- C15 ZrFe2: r²SCAN compression modulus 135 GPa; vs measured: bulk modulus 129 GPa (polycrystal, sound velocities)